{"compound": "Al4Sb3As", "space_group": "P-43m", "method": "rSCAN", "remark": "doubtful: it includes the strain energy of another functional's geometry", "mixing enthalpy with respect to F-43m AlSb and F-43m AlAs [meV per atom]": 26.39}
{"compound": "monoclinic HfO2", "space_group": "P21/c", "system": "(001) surface, 7.8 Å film", "method": "PBEsol", "CBM depth below vacuum [eV]": 3.02, "experiment": "HfO2 (phase not stated): electron affinity = 2.5 eV"}
{"compound": "monoclinic Pb5Se4Te", "space_group": "C2/m, no. 12", "system": "(1 1 0) face, 8.2 Å thick film", "method": "PET-OMat-S (machine-learned potential)", "surface energy [J/m^2]": 0.30}
{"compound": "TiS2", "space_group": "P-3m1", "method": "PBE+D3(BJ)", "unit-cell parameter a [Å]": 3.357, "unit cell dimension c [Å]": 5.511, "experiment": "a = 3.41, c = 5.702 Å (298 K, powder X-ray diffraction)"}
{"compound": "trigonal Si3Ge2Sn", "space_group": "P3m1, no. 156", "system": "oxygen substituting for germanium (next to 3 Ge and 1 Si), 1 of 8 replaced", "method": "PBEsol", "unit-cell parameter a [Å]": 4.031, "unit cell dimension c [Å]": 9.882, "average distance from the dopant site to its 4 nearest neighbors [Å]": 2.586, "per-atom volume change ΔV/V_0 [%]": -0.285}
{"compound": "hexagonal Al5Nb", "space_group": "P6_322, no. 182", "system": "(10-10) face, 13.0 Å thick film", "method": "r2SCAN", "work function [eV]": 3.95}
{"compound": "Mn2NiZn", "space_group": "P4/mmm", "system": "(110) surface, 4.1 Å film", "method": "PBEsol", "average nearest-neighbor distance [Å]": 2.432, "separation of the film's two opposite outermost atomic planes [Å]": 2.165, "minimum interatomic distance [Å]": 2.387}
{"compound": "zinc-blende AlAs", "space_group": "F-43m", "system": "(110) surface, 4.0 Å film", "method": "LDA", "computed E_g [eV]": 1.87, "experiment": "bulk AlAs (zincblende, F-43m): band gap = 2.15 eV (300 K, indirect, excitonic gap, photoluminescence)"}
{"compound": "tetragonal WO3", "space_group": "P-42_1m, no. 113", "system": "neutral vacancy on the tungsten sublattice, supercell of 32 atoms", "method": "revPBE", "computed largest energy gap near the Fermi level [eV]": 1.023, "computed electronic gap between occupied and empty levels [eV]": 0.482, "experiment": "undoped WO3 (phase not stated): band gap = 2.8 eV (orthorhombic)"}
{"compound": "hexagonal Pd4GeSi", "space_group": "P-6, no. 174", "system": "zinc substituting for germanium (site 3 of 3), 1 of 6 replaced", "method": "PBE", "substitutional energy [eV]": 0.36}
{"compound": "stishovite (SiO2)", "system": "(1 1 0) face, 9.0 Å thick film", "method": "HSE06@PBE", "CBM depth below vacuum [eV]": 3.62, "experiment": "SiO2 (amorphous): electron affinity = 0.9 eV (300 K, approximate)"}
{"compound": "cubic Al4SbAs3", "space_group": "P-43m, no. 215", "system": "neutral vacancy on the antimony sublattice, supercell of 32 atoms", "method": "PBEsol0", "computed electronic gap between occupied and empty levels [eV]": 0.000}
{"compound": "TiTaSi4", "space_group": "Amm2", "system": "neutral Ti-on-Ta antisite, 30-atom cell, from the pure elements", "method": "PBEsol", "E_form [eV]": -0.99}
{"compound": "VMoC2", "space_group": "R-3m", "system": "(10-10) surface, 5.2 Å film", "method": "vdW-DF-cx", "work function [eV]": 4.30}
{"compound": "orthorhombic HgCd2STe2", "space_group": "Imm2, no. 44", "system": "(0 1 0) face, 6.7 Å thick film", "method": "r2SCAN", "CBM depth below vacuum [eV]": 4.37}
{"compound": "tetragonal AlGaP2", "space_group": "P-4m2, no. 115", "system": "(1 0 0) face, 9.6 Å thick film", "method": "LDA", "CBM depth below vacuum [eV]": 4.83}
{"compound": "trigonal SnTiS3Se", "space_group": "P3m1, no. 156", "method": "r²SCAN+D3(BJ)", "unit-cell parameter a [Å]": 3.576, "unit cell dimension c [Å]": 11.94}
{"compound": "tetragonal SnCuAg", "space_group": "I4/mmm, no. 139", "system": "(1 0 0) face, 8.2 Å thick film", "method": "PBEsol", "average DOS within approximately ±0.2 eV of the Fermi level [states/eV per atom]": 0.385}
{"compound": "cubic CuNi", "space_group": "Pm-3m, no. 221", "system": "germanium substituting for copper, doped with 6.25% germanium", "method": "PBEsol", "unit-cell parameter a [Å]": 2.789, "average distance from the dopant site to its 8 nearest neighbors [Å]": 2.384, "per-atom volume change ΔV/V_0 [%]": 0.449}
{"compound": "hexagonal Ag3Au", "space_group": "P6_3/mmc, no. 194", "system": "(0001) face, 4.7 Å thick film", "method": "LDA", "remark": "doubtful: it includes the strain energy of another functional's geometry", "surface energy [J/m^2]": 1.16}
{"compound": "monoclinic BiSbS3", "space_group": "Cm, no. 8", "system": "2D sheet, 1 ML", "method": "LAK", "remark": "doubtful", "CBM depth below vacuum [eV]": 4.74}
{"compound": "rhombohedral Pt3Ca2O8", "space_group": "R-3m, no. 166", "method": "PBE", "unit-cell parameter a [Å]": 6.293, "unit cell dimension c [Å]": 15.44, "experiment": "a = 6.196, c = 15.404 Å (diffraction)"}
{"compound": "tetragonal ZnPtY2", "space_group": "P4/mmm, no. 123", "system": "neutral oxygen interstitial defect, supercell of 32 atoms", "method": "PBE", "average DOS within approximately ±0.4 eV of the Fermi level [states/eV per atom]": 0.596}
{"compound": "monoclinic WTeS", "space_group": "C2/m, no. 12", "system": "2D sheet, 1 ML", "method": "PBE+D3(BJ)", "energy of cleavage [J/m^2]": 0.58}
{"compound": "monoclinic PtNi2Ti2Si", "space_group": "P2_1/m, no. 11", "method": "PBE", "average nearest-neighbor distance around Pt (CN = 9) [Å]": 2.615}
{"compound": "triclinic Cr2LiNaO4", "space_group": "P-1, no. 2", "system": "neutral vacancy on the chromium sublattice, supercell size: 32 atoms, reference: pure elements", "method": "PBE", "E_form [eV]": 3.58}
{"compound": "PtNiCuAl2", "space_group": "P3m1", "system": "(11-20) surface, 8.1 Å film", "method": "SevenNet-0 (machine-learned potential)", "surface energy [J/m^2]": 1.28}
{"compound": "Li4Na2HgPb", "space_group": "P4/mmm", "system": "neutral Na-on-Pb antisite, 32-atom cell, from the pure elements", "method": "PBEsol", "E_form [eV]": 1.35}
{"compound": "TiO2", "space_group": "Fd-3m", "system": "F substituting for O, 6.25% F", "method": "PBEsol", "computed largest energy gap near the Fermi level [eV]": 3.219, "computed electronic gap between occupied and empty levels [eV]": 0.000, "experiment": "undoped TiO2 (phase not stated): band gap = 3.05 eV (at T above 800 K)"}
{"compound": "monoclinic PbGeO3", "space_group": "Cm, no. 8", "method": "LDA", "atomic volume [A^3/atom]": 14.3, "experiment": "PbGeO3 (R-3): volume = 17.08 Å³/atom (293 K, diffraction)"}
{"compound": "Pt2GeSi", "space_group": "Pmn21", "system": "(100) surface, 7.3 Å film", "method": "PBEsol", "work function [eV]": 4.88}
{"compound": "monoclinic As2Se3", "space_group": "C2/m, no. 12", "system": "2D sheet, 3L", "method": "PBE+D3(BJ)", "computed E_g (direct) [eV]": 0.741, "experiment": "bulk As2Se3 (phase not stated): smallest direct gap = 2.0 eV (single crystal, 300 K, optical absorption)"}